Simulation summary

With PBEsol, we obtain for a 2D slab of WMoSe<sub>4</sub> a calculated band gap of 1.55 eV. Calculations on orthorhombic TiW<sub>2</sub>NbO<sub>8</sub> [Pmmm, #47] with r²SCAN yield a volume per atom of 11.2 Å³/atom. With PET-MAD-S 1.6 (machine-learned potential), we obtain for hexagonal MoSn<sub>2</sub> [P6<sub>2</sub>22, #180] a volume per atom of 19.4 Å³/atom. With PBEsol, we obtain for Hf2ZrTiO8 [Cm] (at 2 GPa) a hole effective mass m<sub>h</sub>* harmonically averaged over directions of 2.790 m0. When Cu (Fm-3m) is measured, the C44 is 75.4 GPa (fcc). With PBEsol, we obtain for Cu [Fm-3m] a second-order elastic constant C<sub>44</sub> of 92.36 GPa. Calculations on trigonal YLuO<sub>3</sub> [P3m1, #156] (-2% biaxial strain in the (0001) plane) with PBE0@PBE yield a calculated direct gap E<sub>g</sub>,dir of 6.722 eV. Experiment gives Cd0.5Zn0.5S0.5Se0.5 (wurtzite, P63mc) a band gap of 2.43 eV (film, 300 K, optical transmission). Calculations on orthorhombic CdZnSSe [Pmm2, #25] with GW (G₀W₀@PBE) yield a calculated band gap of 1.63 eV. With PBEsol, we obtain for tetragonal Ba<sub>2</sub>ZrSnO<sub>6</sub> [P4/mmm, #123] (at 4 GPa) a volume per atom of 14.1 Å³/atom. With GFN1-xTB (tight binding), we obtain for SiSn [P63mc] (+2% uniaxial strain along [1-100]) a minimum optical phonon frequency ω<sub>min</sub> at the Γ point (imaginary modes negative) of 25.09 1/cm. With PBEsol, we obtain for wurtzite lithium fluoride (-2% biaxial strain in the (0001) plane) an E<sub>strain</sub> of 2.606 meV per atom and a mean in-plane stress σ<sub>∥</sub> (positive = tensile) of -1.742 GPa. Calculations on Bi2VAsO8 [I-4] with r2SCAN0 yield a calculated direct gap E<sub>g</sub>,dir of 4.600 eV. With r²SCAN, we obtain for monoclinic CdMnSSe [Cm, #8] (+2.4% shear strain between [010] and [001]) a maximum spin magnetic moment on a single atom of 4.303 μ_B. Calculations on a 2D slab of Sb<sub>4</sub>Se<sub>3</sub>Te<sub>3</sub> (-1.5% biaxial strain in its plane) with PBE yield a hole effective mass m<sub>h</sub>* harmonically averaged over directions of 0.201 m0, an E<sub>strain</sub> of 3.581 meV per atom and a mean in-plane stress (σ<sub>xx</sub> + σ<sub>yy</sub>)/2 (negative in compression) of -1.266 N/m. With PET-OMat-S (machine-learned potential), we obtain for Mn3Co3Ni2N2 [P4mm] a minimum optical phonon frequency ω<sub>min</sub> at the Γ point (imaginary modes negative) of 98.28 1/cm. Calculations on tetragonal Ga<sub>2</sub>AlP<sub>3</sub> [I-4m2, #119] with PET-MAD-S 1.6 (machine-learned potential) yield a volume per atom of 20.3 Å³/atom. Calculations on tetragonal copper(II) sulphide (CuS) [P4<sub>2</sub>/mmc, #131] with PBE+D3(BJ) yield a DOS within ~0.2 eV of E<sub>F</sub> of 0.400 states/eV per atom and a mean carrier speed at the Fermi energy of 6.098 10⁵ m/s. With LDA, we obtain for monoclinic Cd<sub>3</sub>In<sub>2</sub>GeO<sub>8</sub> [Cm, #8] a density of 6.913 g/cm^3, an avg. NN distance r<sub>NN</sub> of 2.043 Å, an a-axis lattice constant of 18.05 Å, a unit cell dimension b of 3.277 Å, a c of 6.296 Å and a lattice parameter β (conventional cell) of 97.92 degrees. With PBE, we obtain for orthorhombic TbCr<sub>4</sub>P<sub>2</sub> [Pnnm, #58] an a-axis lattice constant of 6.532 Å, a unit cell dimension b of 7.450 Å and a c of 3.919 Å. When SrZrO3 (orthorhombic perovskite, Pnma) is measured, a = 5.796, b = 5.817, c = 8.205 Å (295 K, Pbnm setting, powder XRD, on the paper's own axes). When unstrained SrZrO3 (Pnma) is measured, the density is 5.48 g/cm³. Calculations on orthorhombic strontium zirconium trioxide [Pnma, #62] (-0.75% uniaxial strain along [010]) with PBEsol yield an a-axis lattice constant of 5.824 Å, a unit cell dimension b of 8.101 Å, a c of 5.771 Å, a density of 5.533 g/cm^3, an avg. NN distance r<sub>NN</sub> of 2.168 Å and a distance from zirconium to the closest atom in its first coordination shell of 2.081 Å. Calculations on orthorhombic BaSrZrTiO<sub>6</sub> [Pmmm, #47] with PBE (remark: doubtful: it includes the strain energy of another functional's geometry) yield a ΔE<sub>f</sub> of -3.15 eV per atom. With PBE0, we obtain for Ga3As2Bi [I-4m2] (on the lattice of Ga3As2Sb) (remark: doubtful: the run may have ended in a false, metastable or unconverged electronic or spin state) a calculated band gap of 0.00 eV. With PBE+D3(BJ), we obtain for Mo4SSe4Te3 [P3m1] (+3% biaxial strain in the (0001) plane, other dimensions held) (remark: without LO-TO splitting) an ω<sub>max</sub>(Γ) of 383 1/cm. With PET-MAD-S 1.6 (machine-learned potential), we obtain for hexagonal Sc<sub>2</sub>Hf<sub>2</sub>Al<sub>3</sub> [P6/mmm, #191] a modulus of rigidity (Hill average) of 61.87 GPa, an E<sub>VRH</sub> of 147.5 GPa, a second-order elastic constant C<sub>11</sub> of 174.3 GPa, a second-order elastic constant C<sub>12</sub> of 33.76 GPa, a second-order elastic constant C<sub>13</sub> of 41.60 GPa and a second-order elastic constant C<sub>33</sub> of 137.6 GPa. With PBEsol, we obtain for tetragonal YGaAl<sub>2</sub>N<sub>4</sub> [P-42m, #111] (+0.5% uniaxial strain along [001]) an a-axis lattice constant of 4.591 Å, a c of 4.702 Å, a density of 4.500 g/cm^3, an avg. NN distance r<sub>NN</sub> of 1.971 Å, a distance from gallium to the closest atom in its first coordination shell of 2.001 Å and a distance from Ga to its farthest first-shell neighbor of 2.001 Å. Calculations on monoclinic KLiTa<sub>2</sub>O<sub>6</sub> [C2, #5] (-1% biaxial strain in the (010) plane) with PBEsol yield a distance from K to its farthest first-shell neighbor of 3.282 Å and a lattice strain perpendicular to the (010) planes of 0.650 %. With MACE-MPA-0 (machine-learned potential), we obtain for trigonal Sn<sub>2</sub>Ge<sub>3</sub>Pb<sub>3</sub> [P3m1, #156] a minimum optical phonon frequency ω<sub>min</sub> at the Γ point (imaginary modes negative) of 15.02 1/cm. Calculations on tetragonal LaLuTi<sub>2</sub>O<sub>6</sub> [I-42m, #121] with r²SCAN yield a DOS within ~0.2 eV of E<sub>F</sub> of 0.582 states/eV per atom. In the lab, Ta2O5 (phase not stated) shows a formation enthalpy of -2090 kJ/mol (298 K). With SCAN, we obtain for orthorhombic ditantalum pentoxide (Ta<sub>2</sub>O<sub>5</sub>) [Pbam, #55] (remark: doubtful: it includes the strain energy of another functional's geometry) a ΔE<sub>f</sub> of -2.99 eV per atom. Calculations on L12 ScIr<sub>3</sub> [Pm-3m, #221] with LDA yield a DOS within ~0.2 eV of E<sub>F</sub> of 0.974 states/eV per atom, a modulus of rigidity (Hill average) of 132.5 GPa, an E<sub>VRH</sub> of 345.4 GPa, a second-order elastic constant C<sub>11</sub> of 387.8 GPa, a second-order elastic constant C<sub>12</sub> of 244.8 GPa and a second-order elastic constant C<sub>44</sub> of 200.1 GPa. With PBE, we obtain for orthorhombic Li<sub>2</sub>AgAuPd<sub>2</sub>O<sub>4</sub> [Pmm2, #25] (-1% biaxial strain in the (100) plane) an E<sub>strain</sub> of 1.344 meV per atom and a mean in-plane stress σ<sub>∥</sub> (positive = tensile) of -1.427 GPa. Calculations on BaAl2TiO6 [P4/mmm] with MACE-MPA-0 (machine-learned potential) (remark: without LO-TO splitting) yield an ω<sub>max</sub>(Γ) of 895 1/cm. Calculations on rhombohedral LiSbSe<sub>2</sub> [R-3m, #166] with LDA yield a hole effective mass m<sub>h</sub>* harmonically averaged over directions of 0.693 m0.